| Formula | Symmetry | measured | Method | Result |
|---|---|---|---|---|
| Li1 Rb1 Se1 | No. 129 | - | r2SCAN+rVV10 | density 3.65 g/cm³; decomposition energy ΔEd (compound minus competing phases) -52 meV atom⁻¹; atomisation energy per atom 3.11 eV/atom |
| Lu2 Re3 Si5 | No. 128 | - | DFT-r2SCAN | volume per atom 16.1 Å^3/atom |
| Li2 Pt1 Sb1 | No. 216 | - | DFT-r2SCAN | modulus of rigidity 35 GPa; Young's modulus 93 GPa |
| V3Ni | Pm-3n | - | DFT-r2SCAN | modulus of rigidity 105 GPa; Young's modulus 269 GPa |
| Ge4 S1 Se3(001) slab | No. 6 | - | DFT-r2SCAN | surface formation energy 0.10 J/m^2 |
| spinel AlV2O4 | No. 227 | volume 9.82 Å³/atom (diffraction) | DFT-r2SCAN | volume per atom 10.0 Å^3/atom |
| I2 La2 Te1 | No. 166 | - | r2SCAN+rVV10 | volume per atom 38.6 Å^3/atom |
| Co2 O16 P5 | No. 13 | - | DFT-HSE06 | largest site-resolved magnetic moment 3.21 μ_B; saturation magnetic polarisation Js 0.32 T |